formula  space group  functional  remark  result  experiment
Zn(0001)/SrWO4(001)  -  r²SCAN+rVV10  -  shortest nearest-neighbor distance across the interface 2.25 angstrom; dipole-induced potential shift at the interface 0.543 eV  -
Sb2Te(0001) deposited on CaHCl(001)  -  r²SCAN+rVV10 with HSE06 band edges  this method failed a lab check: a barrier's change between two metals on one substrate  electron injection barrier 2.05 eV; hole injection barrier 2.87 eV  -
Sm(0001)/BaF2(110), fit 3  -  r²SCAN+rVV10  -  shortest nearest-neighbor distance across the interface 2.29 angstrom; dipole-induced potential shift at the interface 2.12 eV  -
P63/mmc V2AlC(10-10) on R-3m CaGa2As2(11-20)  -  r²SCAN+rVV10 with HSE06 band edges  this method failed a lab check: a barrier's change between two metals on one substrate  electron injection barrier 0.882 eV; hole injection barrier -0.479 eV  -
Rh(110) deposited on NaInSe2(10-14)  -  r²SCAN+rVV10 with HSE06 band edges  this method failed a lab check: a barrier's change between two metals on one substrate  electron injection barrier 0.306 eV; hole injection barrier 1.48 eV  -
InGaAs (In content 81.25%)–In0.4375Al0.1875Ga0.375As0.6875Sb0.3125 heterointerface on a (001) InP substrate  -  HSE06 + spin-orbit coupling  -  electron barrier from In0.8125Ga0.1875As into In0.4375Al0.1875Ga0.375As0.6875Sb0.3125 0.476 eV; hole barrier from In0.8125Ga0.1875As into In0.4375Al0.1875Ga0.375As0.6875Sb0.3125 -0.182 eV; calculated Eg(In0.8125Ga0.1875As) 0.421 eV; calculated Eg(In0.4375Al0.1875Ga0.375As0.6875Sb0.3125) 0.715 eV  -
cubic trivanadium silicide  -  r²SCAN  -  atomic volume 12.8 Å³ per atom  volume = 13.03 Å³/atom (diffraction)
cubic PbTiO3(100)/SnO(001)  -  r²SCAN+rVV10  -  interfacial work of separation 0.566 J/m²; shortest nearest-neighbor distance across the interface 3.06 angstrom; dipole-induced potential shift at the interface 0.896 eV  -
bilayer CuTe  -  r²SCAN+rVV10  -  normal stiffness Kn 46.2 GPa/nm; shear stiffness Ks 20.6 GPa/nm; interlayer distance between facing atomic planes 3.28 angstrom  -
monoclinic N5Sc6  C2/m  r²SCAN  -  net magnetization 0.00 μ_B/atom  -
Mo0.5W0.5S2/MoTeSe bilayer  -  r²SCAN+rVV10 with HSE06 band edges  this method failed a lab check: barrier for holes  hole barrier from MoTeSe into Mo0.5W0.5S2 0.298 eV  -
interface between TiN(001) and HfSiO4(100)  -  r²SCAN+rVV10  this method failed a lab check: a work of adhesion's change between two substrates  interfacial work of separation 0.720 J/m²; work of adhesion Wad (at most 2γ_metal) 0.724 J/m²; equilibrium wetting angle θeq 126 °  -
Lu2WO6(100)/Si(110), fit 3  -  r²SCAN+rVV10  -  interfacial work of separation 1.67 J/m²; shortest nearest-neighbor distance across the interface 1.67 angstrom; dipole-induced potential shift at the interface -1.16 eV  -
AlAsSb (Sb content 31.25%)–InAlAs (In content 68.75%) heterointerface on a (110) InP substrate  -  HSE06 + spin-orbit coupling  -  electron barrier from AlAs0.6875Sb0.3125 into In0.6875Al0.3125As -0.544 eV; hole barrier from AlAs0.6875Sb0.3125 into In0.6875Al0.3125As -0.0186 eV; calculated Eg(AlAs0.6875Sb0.3125) 1.59 eV; calculated Eg(In0.6875Al0.3125As) 1.02 eV  -
Na(100) deposited on Li2AgSb(100)  -  r²SCAN+rVV10 with HSE06 band edges  this method failed a lab check: a barrier's change between two metals on one substrate  electron injection barrier 0.866 eV; hole injection barrier -0.201 eV  -
Im-3m Li(111) on P6222 TaGe2(0001)  -  r²SCAN+rVV10  -  interfacial work of separation 2.19 J/m²; shortest nearest-neighbor distance across the interface 2.47 angstrom; contact potential difference -1.60 eV  -
ScPO4(100)/NaHoS2(0001)  -  r²SCAN+rVV10  -  interfacial work of separation 0.320 J/m²; shortest nearest-neighbor distance across the interface 2.35 angstrom; dipole-induced potential shift at the interface 0.530 eV  -
Fm-3m MgO(100) on I4/mmm Sr4P2O(001)  -  r²SCAN+rVV10 with HSE06 band edges  -  hole barrier from MgO into Sr4P2O -2.76 eV; electron barrier from Sr4P2O into MgO 2.02 eV  -
Pnnm OsSb2(010) on F-43m InP(110)  -  r²SCAN+rVV10  -  interfacial work of separation 1.36 J/m²; shortest nearest-neighbor distance across the interface 2.46 angstrom; dipole-induced potential shift at the interface -0.000744 eV  -
HoMg(100)/AgYTe2(100)  -  r²SCAN+rVV10  -  shortest nearest-neighbor distance across the interface 2.89 angstrom; dipole-induced potential shift at the interface -1.66 eV  -
Cu3Sn(001) deposited on CdGeAs2(110)  -  r²SCAN+rVV10 with HSE06 band edges  this method failed a lab check: a barrier's change between two metals on one substrate  electron injection barrier -0.0132 eV; hole injection barrier 0.467 eV  -
LaCd(100)/Cu(100), fit 4  -  r²SCAN+rVV10  -  interfacial work of separation 2.54 J/m²; shortest nearest-neighbor distance across the interface 2.69 angstrom; contact potential difference -1.54 eV  -
CdGeAs2(100) on an AlN(0001)A substrate  -  r²SCAN+rVV10 with HSE06 band edges  -  hole barrier from CdGeAs2 into AlN 2.53 eV; electron barrier from AlN into CdGeAs2 -2.66 eV  -
HfSiO4(101) on a NaAlF4(010) substrate  -  r²SCAN+rVV10 with HSE06 band edges  -  hole barrier from HfSiO4 into NaAlF4 3.12 eV; electron barrier from NaAlF4 into HfSiO4 1.12 eV  -